Computed values

Task: estimate the PET-OMAD-S (machine-learned potential) result for CaWO$_4$ in I4$_1$/amd, no. 141.
Answer: shear modulus (VRH average) 27.13 GPa, Hill Young's modulus E$_H$ 72.82 GPa, elastic modulus C$_{11}$ 147.9 GPa, elastic modulus C$_{12}$ 34.32 GPa, elastic modulus C$_{13}$ 45.61 GPa and elastic modulus C$_{33}$ 144.5 GPa
Experiment gives CaWO4 (I41/a) a Young's modulus of 96 GPa. Experiment gives CaWO4 (tetragonal, I41/a) a shear modulus of 37.23 GPa (293 K, Hill average of single-crystal elastic constants).

Q: What does PBEsol give for GaAlN$_2$ in P3m1, no. 156 (+1.2% biaxial strain in the (0001) plane)?
A: The electron band mass is 0.23 m_e.

Q: What does PET-OMAD-S (machine-learned potential) give for Sc$_2$InN$_3$ in P$\bar{3}$m1, no. 164?
A: The isotropic average of the lattice thermal conductivity tensor at 300 K is 10.97 W/(m K), the lattice thermal conductivity κ$_⊥$ (normal to c) at 300 K is 11.85 W/(m K), the c-axis lattice thermal conductivity at 300 K is 9.202 W/(m K) and the average κ$_L$ at 300 K (isotopically pure) is 10.98 W/(m K).

Task: estimate the LCBOP (force field) result for cubic diamond (C) (at 9 GPa).
Answer: average volume per atom 5.6 Å3/atom
As measured, C (Fd-3m) at ambient pressure has a volume of 5.67 Å³/atom (313 K, diffraction).

Q: What does GW (G₀W₀@PBEsol) give for α-Li$_2$O (-1.2% biaxial strain in the (111) plane)?
A: The calculated direct band gap is 7.999 eV.

Q: What does PBEsol give for TiVC$_2$ in P4/mmm, no. 123 (on the lattice of TiNbC2)?
A: The electronic DOS in a window of about ±0.2 eV centered on the Fermi energy is 0.493 states/eV per atom, the average v$_F$ is 3.890 10⁵ m/s, the polarization-averaged intraband plasma energy is 4.561 eV, the in-plane Drude plasma frequency is 4.267 eV, the c-axis Drude plasma frequency is 5.097 eV and the (ρλ)_avg over directions is 10.16 10⁻¹⁶ Ω m².

Task: estimate the LDA result for hcp Hf in P63/mmc.
Answer: electronic DOS in a window of about ±0.2 eV centered on the Fermi energy 0.808 states/eV per atom and average v$_F$ 3.413 10⁵ m/s

Q: What does PBE give for hexagonal close-packed Ca (started as hcp)?
A: The in-plane ρ$_0$ × λ (⊥ c) is 26.51 10⁻¹⁶ Ω m² and the c-axis resistivity–mean free path product is 16.04 10⁻¹⁶ Ω m².